Calculated properties

With DFT-r2SCAN, we obtain for LiGaSe2 in P3m1 a volume per atom of 23.3 Å³ per atom. Measurements on LiGaSe2 (Pna21) find a volume of 22.98 Å³/atom (diffraction). With DFT-PBEsol, we obtain for Hg2Zn3S3Se2 in R3m a volume per atom of 22.8 Å³ per atom. With DFT-r2SCAN, we obtain for Al2As3B3Sb2 in No. 44 a volume per atom of 19.2 Å³ per atom. With DFT-PBEsol, we obtain for quaternary Heusler MnCoNiSn in F-43m a volume per atom of 13.1 Å³ per atom. With DFT-r2SCAN, we obtain for BaCuGa3 in No. 107 a volume per atom of 21.3 Å³ per atom. Calculations on InGaBP3 in P63mc with DFT-HSE06 yield a volume per atom of 19.0 Å³ per atom. Calculations on Ca2NiRh3 in No. 166 (ε_[1-100] = -1%, uniaxial) with r²SCAN+rVV10 yield a volume per atom of 16.6 Å³ per atom. With DFT-HSE06, we obtain for As4Ga4InP in No. 160 (under biaxial strain of +1.5% in the (0001) plane) a volume per atom of 24.0 Å³ per atom. Calculations on CuHg2AlS4 in I-42m with TM yield a volume per atom of 21.7 Å³ per atom. With PET-MAD-S 1.6+D3(BJ) (machine-learned potential), we obtain for Al3P2Sb in No. 119 a volume per atom of 22.9 Å³ per atom. With vdW-DF3-opt2, we obtain for AuHf2W in No. 123 a volume per atom of 18.6 Å³ per atom. Calculations on Rb4Li2BiSb in Amm2 with DFT-PBEsol yield a volume per atom of 39.1 Å³ per atom. With PET-OMat-S (machine-learned potential), we obtain for ordered Sr0.5Ca0.5Si2 in No. 164 a volume per atom of 22.5 Å³ per atom. Calculations on Cu2GeMnSe4 in No. 121 with DFT-PBEsol yield a volume per atom of 21.6 Å³ per atom. Calculations on Sr3In4O9 in R3 with DFT-r2SCAN yield a volume per atom of 14.7 Å³ per atom. With DFT-HSE06, we obtain for CaLi in No. 221 a volume per atom of 32.4 Å³ per atom. With rVV10, we obtain for FIrS in No. 156 (at 6 GPa) a volume per atom of 14.6 Å³ per atom. Calculations on ordered HfTe0.5Se2.5 in No. 6 with r²SCAN+D3(BJ) yield a volume per atom of 24.7 Å³ per atom. Calculations on Cl4F2Rb2Si in No. 12 with SevenNet-0 (machine-learned potential) yield a volume per atom of 27.5 Å³ per atom. With DFT-HSE06, we obtain for In4N3Sb in No. 6 a volume per atom of 19.3 Å³ per atom. With PET-MAD-S 1.6 (machine-learned potential), we obtain for Ag2BaBr8 in No. 97 (ε_[110] = +1%, uniaxial) (remark: doubtful: it relaxed to a cell whose proportions differ from the given one's by over 8%) a volume per atom of 34.1 Å³ per atom. Calculations on MgIr2Sn2 in P-3m1 (-0.75% biaxial strain in the (11-20) plane) with DFT-PBEsol yield a volume per atom of 18.5 Å³ per atom. Calculations on Ag2InMg in No. 225 with DFT-HSE06 yield a volume per atom of 19.0 Å³ per atom. Calculations on hexagonal CdTe with PET-OMat-S (machine-learned potential) yield a volume per atom of 36.4 Å³ per atom. As measured, CdTe (F-43m) has a volume of 34.01 Å³/atom (diffraction).